{"compound": "monoclinic AgRu(SO₄)₂", "space_group": "C2/m", "method": "hybrid DFT (HSE06)", "computed Eg^dir [eV]": 2.39}
{"compound": "tetragonal NaLiMgZn₂Sn₂S₈", "space_group": "P-4", "method": "hybrid DFT (HSE06)", "computed Eg^dir [eV]": 2.74, "computed band gap with SOC [eV]": 2.72}
{"compound": "LiVO(PO4)", "space_group": "P-1", "method": "r²SCAN+U", "computed Eg^dir [eV]": 1.63}
{"compound": "monoclinic LiLaO₂", "space_group": "P2₁/c", "method": "hybrid DFT (HSE06)", "computed Eg^dir [eV]": 5.47}
{"compound": "monoclinic ordered Mg₀.₅Zn₀.₅GaAlTeSe₃", "space_group": "P2", "method": "hybrid DFT (HSE06)", "computed Eg^dir [eV]": 2.45, "computed band gap with SOC [eV]": 2.31}
{"compound": "monoclinic KZnH₃", "space_group": "C2/c", "method": "hybrid DFT (HSE06)", "computed Eg^dir [eV]": 5.39}
{"compound": "tetragonal Ba₄Sr₈Ca₄LaAsS₁₆", "space_group": "I4/m", "method": "hybrid DFT (HSE06)", "computed Eg^dir [eV]": 1.61, "computed band gap with SOC [eV]": 1.60}
{"compound": "monoclinic In₃AsSe₃", "space_group": "Cm", "method": "hybrid DFT (HSE06)", "computed Eg^dir [eV]": 0.93}
{"compound": "rhombohedral V₂O₃", "method": "hybrid DFT (HSE06)", "computed Eg^dir [eV]": 1.83, "expt.": "V2O3 (C2/c): band gap 0.6 eV (at an unstated temperature)"}
{"compound": "orthorhombic GeAs₂O₅", "space_group": "Pbcn", "method": "hybrid DFT (HSE06)", "computed Eg^dir [eV]": 1.79, "computed band gap with SOC [eV]": 1.79}
{"compound": "rhombohedral BiRu₃O₉", "space_group": "R-3", "method": "hybrid DFT (HSE06)", "computed Eg^dir [eV]": 1.83}
{"compound": "cubic MgO", "space_group": "I-43m", "method": "r²SCAN0", "computed Eg^dir [eV]": 6.46, "mass per unit volume [g/cm^3]": 3.64, "expt.": "MgO (periclase, cubic, Fm-3m): density 3.6 g/cm³; MgO (rock-salt, Fm-3m): band gap 7.8 eV (approximate)"}
{"compound": "hexagonal ScCl₃", "space_group": "P6₃/mmc", "method": "hybrid DFT (HSE06)", "computed Eg^dir [eV]": 4.17}
{"compound": "GaSb", "method": "hybrid DFT (HSE06)", "computed Eg^dir [eV]": 0.75, "computed band gap with SOC [eV]": 0.51, "mass per unit volume [g/cm^3]": 5.50, "energy relative to the most stable decomposition products [meV/atom]": -252, "expt.": "band gap 0.72 eV (zinc blende, 300 K, optical absorption), band gap 0.7 eV (cubic, 300 K), density 5.62 g/cm³ (zincblende)"}
{"compound": "monoclinic P₁₅S₂", "space_group": "Pc", "method": "hybrid DFT (HSE06)", "computed Eg^dir [eV]": 1.10}
{"compound": "orthorhombic Ba₂Bi₂O₇", "space_group": "Imma", "method": "hybrid DFT (HSE06)", "computed Eg^dir [eV]": 1.75, "computed band gap with SOC [eV]": 1.51}
{"compound": "CaV4O9", "space_group": "P4/n", "method": "hybrid DFT (HSE06)", "computed Eg^dir [eV]": 4.03, "mass per unit volume [g/cm^3]": 3.65, "energy relative to the most stable decomposition products [meV/atom]": 3}
{"compound": "orthorhombic BaMgHfSe₄", "space_group": "Pnma", "method": "DFT (r2SCAN)", "computed Eg^dir [eV]": 1.28}
{"compound": "rhombohedral Pb₃Bi₂S₆", "space_group": "R-3m", "method": "hybrid DFT (HSE06)", "computed Eg^dir [eV]": 1.13}
{"compound": "trigonal Mg₂RuBr₆", "space_group": "P-31m", "method": "hybrid DFT (HSE06)", "computed Eg^dir [eV]": 3.37, "computed band gap with SOC [eV]": 3.33}
{"compound": "monoclinic Mg₄Ti₇N₁₂", "space_group": "C2", "method": "hybrid DFT (HSE06)", "computed Eg^dir [eV]": 1.97}
{"compound": "monoclinic Mg₃Si₂B₁₄", "space_group": "Pm", "method": "hybrid DFT (HSE06)", "computed Eg^dir [eV]": 0.95}
{"compound": "orthorhombic PrAlO₃", "method": "hybrid DFT (HSE06)", "remark": "4f levels left out", "computed Eg^dir [eV]": 5.02}
{"compound": "monoclinic HoWO₄Cl", "space_group": "C2/m", "method": "hybrid DFT (HSE06)", "remark": "4f levels left out", "computed Eg^dir [eV]": 4.84, "computed band gap with SOC [eV]": 4.42}
{"compound": "orthorhombic MgAu₂HfO₄", "space_group": "Pbcm", "method": "DFT (r2SCAN)", "computed Eg^dir [eV]": 1.91}
{"compound": "tetragonal CsIn₂AsSe₂", "space_group": "P-4m2", "method": "r²SCAN+rVV10", "computed Eg^dir [eV]": 1.04}
{"compound": "orthorhombic Sr₃LuScO₆", "space_group": "Cmcm", "method": "hybrid DFT (HSE06)", "computed Eg^dir [eV]": 4.33, "computed band gap with SOC [eV]": 4.33}
{"compound": "BaAlTaO5", "space_group": "Cmce", "method": "hybrid DFT (HSE06)", "computed Eg^dir [eV]": 5.11}
{"compound": "triclinic Mg₂HgSn₃I₁₂", "space_group": "P-1", "method": "hybrid DFT (HSE06)", "computed Eg^dir [eV]": 2.09, "computed band gap with SOC [eV]": 1.78, "mass per unit volume [g/cm^3]": 4.59, "energy relative to the most stable decomposition products [meV/atom]": 27}
{"compound": "orthorhombic Hg₂ScIn₃Sn₂S₁₂", "space_group": "Imm2", "method": "hybrid DFT (HSE06)", "computed Eg^dir [eV]": 1.93}
{"compound": "rhombohedral NaSi₂(AsO₄)₃", "space_group": "R-3", "method": "hybrid DFT (HSE06)", "computed Eg^dir [eV]": 5.82}
{"compound": "hexagonal ScAlO₃", "space_group": "P6₃cm", "method": "hybrid DFT (HSE06)", "computed Eg^dir [eV]": 6.36}